DFT results

[r2SCAN] intermetallic YbAu₂ in I4/mmm, tetragonal: site magnetic moment (max.) = 0.34 μ_B, magnetic polarization J = 0.00 T, magnitude of the spin polarisation of the Fermi-level density of states = 0.0 %, energy gain of the FM state over the most stable alternative spin configuration = -12 meV per magnetic atom
[HSE06] hexagonal GaInO₃: net magnetization = 0.00 Bohr magnetons per atom
[r²SCAN+rVV10] AgGe₂SbTe₄ in P4/mmm, tetragonal: mean absorption cross section per unit volume of a small sphere in water at wavelengths from 700 to 1350 nm = 1.8 μm² per μm³, mean absorption cross section per unit volume of a small sphere in water at wavelengths from 400 to 700 nm = 10.4 μm² per μm³
[r²SCAN+rVV10] SnGe₂Cl₆ in P3̄1m, trigonal: net magnetization = 0.00 Bohr magnetons per atom
[r²SCAN, averaged at 300 K] calcium gallium oxide (Ca₂Ga₂O₅) in Ima2, orthorhombic: avg. mh* = 1.06 m0
[HSE06] Cu2HgI4 in I-4: calculated direct band gap = 1.74 eV [lab value: Cu2HgI4 (I-42m): band gap 1.96 eV (film, optical measurement)]
[r²SCAN+rVV10] intermetallic BaCaBi in I4/mmm, tetragonal: net magnetization = 0.00 Bohr magnetons per atom
[r2SCAN] NaTaO2 in P63/mmc: effective mass of electrons = 1.34 m0
[r2SCAN] RbTiO₃H in Pm, monoclinic: calculated band gap = 3.89 eV
[r2SCAN] PdK₄H₄Te in P4/mmm, tetragonal: calculated band gap = 1.96 eV
[r2SCAN] C15 Rh₂Lu in Fd3̄m, cubic: net magnetization = 0.00 Bohr magnetons per atom
[r2SCAN] hafnium titanium hydride (HfTiH₃) in Cmme, orthorhombic: cell volume per atom = 9.3 A^3/atom
[r2SCAN] thorium monoxide in Fm3̄m, cubic: ΔHf = -2.81 eV per atom
[r²SCAN with independent particles and r²SCAN's gap, where absorption reaches 1 per μm] LiNbF6 in Fm-3m, gap: own, wavelength: 589, thickness: 500: absorption onset (α = 1 μm⁻¹) = 6.02 eV
[HSE06] Mg3TiCO3 in P4/mmm: ΔHf = -2.21 eV per atom
[a learned potential, harmonic, on a structure that the potential relaxed and DFT didn't] ordered LaI₀.₅Cl₀.₅O₃ in Pmna, orthorhombic, element: I: minimum optical mode frequency at Γ from a machine-learning force field (MLFF, imaginary modes negative) = -18 1/cm, ML-potential frequency of the top Gamma-point phonon excluding the LO shift = 769 1/cm, lowest cell-doubling zone-boundary phonon frequency (MLIP, imaginary modes shown as negative) = -27 1/cm, frequency of the most unstable phonon mode with a machine-learned interatomic potential (negative, or 0 if all modes are stable) = -27 1/cm, highest phonon wavenumber calculated with a machine-learning force field = 789 1/cm
[r²SCAN+rVV10] LTB in I4₁cd, tetragonal: static relative permittivity = 7.2 [lab value: static permittivity 9.5 (single crystal, for (110)-<001> SAW cut)]
[r2SCAN] silver iron sulfide in I4̄2d, tetragonal: effective mass of electrons = 1.43 m0
[r2SCAN] ordered Ba₀.₅Sr₀.₅AlSi in Pmm2, orthorhombic: cell volume per atom = 26.5 A^3/atom
[r2SCAN] intermetallic YNiGa₂ in Cmcm, orthorhombic: highest Γ-point phonon frequency without LO–TO splitting = 235 1/cm, lowest optic-mode frequency ω_opt,min = 102 1/cm, frequency of Y vibrating in phase with its periodic images = 147 1/cm
[r²SCAN+rVV10] PtO2 in R-3m: effective mass of electrons = 0.96 m0
[HSE06] barium cadmium tungsten oxide (Ba₂CdWO₆) in R3̄, rhombohedral: calculated band gap = 4.70 eV
[r²SCAN+rVV10 with independent particles and HSE06's gap, where absorption reaches 1 per μm] Al₂MgGeAs₄ in I4̄, tetragonal (remark: by direct transitions alone, 0.22 eV above the indirect gap): absorption onset (α = 1 μm⁻¹) = 1.54 eV
[linear response in PBEsol] intermetallic CaLaHg₄ in P6/mmm, hexagonal: electron-phonon coupling constant = 0.56